Computed values

r2SCAN predicts that Cs2CrClBr5 (I4mm, No. 107) (-2.4% biaxial strain in the (001) plane) has a lattice strain perpendicular to the (001) planes of 2.375 %.

RPA@r2SCAN gives Au2InSn (R-3m) (remark: doubtful: it includes the strain energy of another functional's geometry) a formation energy of -0.11 eV/atom.

EAM (force field) gives FePt3Co12 (P4/mmm) an elastic stiffness coefficient c44 of 92.62 GPa, a Voigt-Reuss-Hill Poisson ratio ν_VRH of 0.368, an isotropic aggregate VP of 4.608 km/s, a transverse elastic wave velocity in the polycrystal of 2.103 km/s and a Debye temperature derived from elastic moduli of 311.1 K.

PBEsol+SOC predicts that KTlMnSnI6 (R3, No. 146) has an orientationally averaged effective hole mass (harmonic average) of 0.477 m0, a largest local spin magnetic moment μ_spin of 4.327 Bohr magnetons and a maximum on-site orbital magnetic moment (absolute value) of 0.030 Bohr magnetons.

PBEsol gives ordered SrCaSi0.5Ge0.5 (Imma, No. 74) (-3% biaxial strain in the (001) plane) an E(ε) − E(0) of 9.793 meV atom⁻¹ and a half-trace of the in-plane stress tensor (compression negative) of -1.774 GPa.

As measured, MgZnO2 (alloy, P63mc) has a band gap of 4.5 eV (film). evGW@r2SCAN gives MgZnO2 (R3m) a computed min. direct gap of 4.357 eV.

HSE06 predicts that gillespite-type SrCrSi4O10 has an elastic stiffness coefficient c44 of 21.50 GPa, a largest local spin magnetic moment μ_spin of 3.242 Bohr magnetons, a Voigt-Reuss-Hill Poisson ratio ν_VRH of 0.325, an isotropic aggregate VP of 6.828 km/s, a transverse elastic wave velocity in the polycrystal of 3.479 km/s and a Debye temperature derived from elastic moduli of 485.1 K.

PET-OMat-S (machine-learned potential) predicts that RhAu8 intermetallic (I4/mmm, No. 139) (-1.5% uniaxial strain along [001]) has a volume per atom of 17.5 Å³/atom.

PBEsol gives scandium bismuth phosphide (Sc6Bi2P) (P-62m, No. 189) a density of states within about 0.2 eV of the Fermi energy of 1.358 states/eV per atom.

SCAN+rVV10 gives yttrium titanium hydride (YTiH6) (Fm-3m, No. 225) a computed electronic band gap of 0.00 eV.

r2SCAN gives BaCaSnBiO6 (F-43m) (at 3 GPa) a cell parameter a of 8.375 angstrom, a density of 6.798 g/cm³, a mean nearest-neighbour (NN) spacing of 2.231 angstrom, a smallest first-neighbour distance of barium of 2.962 angstrom, a distance from barium to the furthest atom in its first coordination sphere of 2.962 angstrom and a dilatation ΔV/V of -2.030 %.

In experiments on C12H4Br4O2 (P21/c) at ambient pressure, the volume is 14.55 Å³/atom (100 K, diffraction). r2SCAN+D3(BJ) predicts that C12H4Br4O2 (P21/c) (at 2 GPa) has a volume per atom of 13.0 Å³/atom.

r2SCAN gives In5Al2As3Sb4 (R3m) a density of 5.196 g/cm³, a mean nearest-neighbour (NN) spacing of 2.634 angstrom, a cell parameter a of 4.425 angstrom, a c-axis lattice parameter of 75.76 angstrom and an average distance from the In site to its 4 nearest neighbors of 2.739 angstrom.

Experiment gives Fe2B (CuAl2 type, I4/mcm) a saturation moment per atom of 1.27 μB. r2SCAN predicts that iron boride (Fe2B) (I4/mcm, No. 140) (spins 120° spiral) has a magnetic moment per atom of 0.00 Bohr magnetons per atom.

r2SCAN+rVV10 gives ordered Hf0.8Zr0.2Se1.6Te0.4 (P3m1, No. 156) (at 2 GPa) a cell parameter a of 3.759 angstrom, a c-axis lattice parameter of 30.62 angstrom, a density of 7.497 g/cm³, a mean nearest-neighbour (NN) spacing of 2.685 angstrom, a smallest first-neighbour distance of hafnium of 2.636 angstrom and a distance from hafnium to the furthest atom in its first coordination sphere of 2.859 angstrom.

PBEsol gives Ga6NP4As (P3m1, No. 156) a volume per atom of 19.0 Å³/atom.

PBEsol gives Gd2Zn2In intermetallic (P4/mbm, No. 127) an elastic stiffness coefficient c13 of 56.77 GPa, an elastic stiffness coefficient c33 of 92.33 GPa, an elastic stiffness coefficient c44 of 48.60 GPa, a largest local spin magnetic moment μ_spin of 7.168 Bohr magnetons, a Voigt-Reuss-Hill Poisson ratio ν_VRH of 0.273 and an isotropic aggregate VP of 3.684 km/s.

PET-OMat-S (machine-learned potential) gives ordered Ta0.5Nb1.5CoSi2 (C2, No. 5) a modulus of rigidity (Hill average) of 129.4 GPa, an aggregate Young's modulus Y (VRH) of 320.7 GPa, a Voigt-Reuss-Hill Poisson ratio ν_VRH of 0.239, an isotropic aggregate VP of 6.856 km/s, a transverse elastic wave velocity in the polycrystal of 4.013 km/s and a Debye temperature derived from elastic moduli of 546.3 K.

HSE06 gives Ba2CaScTi2O9 (P-3m1, No. 164) a density of states within about 0.4 eV of the Fermi energy of 0.374 states/eV per atom.

WC gives V3Ru2 intermetallic (P4/mmm, No. 123) (-2% biaxial strain in the (110) plane) a density of states within about 0.2 eV of the Fermi energy of 1.090 states/eV per atom.

SCAN predicts that barium platinum oxide (BaPt4O8) (R-3m, No. 166) (remark: doubtful: a missing or small moment may come from starting with too little spin, or none) has a density of states within about 0.4 eV of the Fermi energy of 0.635 states/eV per atom.

mBJ gives strontium tin oxide (SrSnO3) (Imma, No. 74) (+2% biaxial strain in the (100) plane) a CBM effective mass of 0.36 m0.

HSE06 gives lithium cadmium gallium sulfide (LiCd2GaS4) (I-4, No. 82) (+3% biaxial strain in the (001) plane) a computed min. direct gap of 2.793 eV, an orientationally averaged effective hole mass (harmonic average) of 0.566 m0, an E(ε) − E(0) of 7.482 meV atom⁻¹ and a half-trace of the in-plane stress tensor (compression negative) of 1.743 GPa.

rigid-ion Morse (force field) gives B1 SrO (+3% biaxial strain in the (110) plane) an E(ε) − E(0) of 12.51 meV atom⁻¹ and a half-trace of the in-plane stress tensor (compression negative) of 3.777 GPa.

r2SCAN predicts that Ti3Si4C7 (R3m, No. 160) (+2.4% biaxial strain in the (0001) plane, other dimensions held) has a mean nearest-neighbour (NN) spacing of 1.949 angstrom, a smallest first-neighbour distance of carbon of 1.895 angstrom and a distance from carbon to the furthest atom in its first coordination sphere of 2.099 angstrom.

r2SCAN predicts that MnRu8Pt2Pd (Amm2) (on the lattice of MnFe8Pt2Pd) has a mean nearest-neighbour (NN) spacing of 2.576 angstrom and an average distance from the Ru site to its 12 nearest neighbors of 2.664 angstrom.

MS0 gives tin tungsten sulfide (SnW2S8) (P-3m1, No. 164) a density of states within about 0.4 eV of the Fermi energy of 0.380 states/eV per atom.

PBEsol predicts that silver aluminum telluride (AgAlTe2) (Pna2_1, No. 33) has a CBM effective mass of 0.11 m0.

PBEsol gives strontium manganese fluoride (SrMnF6) (P312, No. 149) (on the lattice of CaMnF6) a mean nearest-neighbour (NN) spacing of 1.867 angstrom and an average distance from the Sr site to its 6 nearest neighbors of 2.344 angstrom.

PBEsol predicts that Mg4Ce2PtCu intermetallic (Amm2, No. 38) (+2.25% shear strain between [100] and [010]) has a computed electronic band gap of 0.00 eV.

r2SCAN gives Co4Pd4PtRu4 intermetallic (I4/m, No. 87) a magnetic moment per atom of 0.79 Bohr magnetons per atom.

r2SCAN gives hafnium gallium oxide (Hf4GaO8) (F-43m, No. 216) a formation energy of -3.02 eV/atom.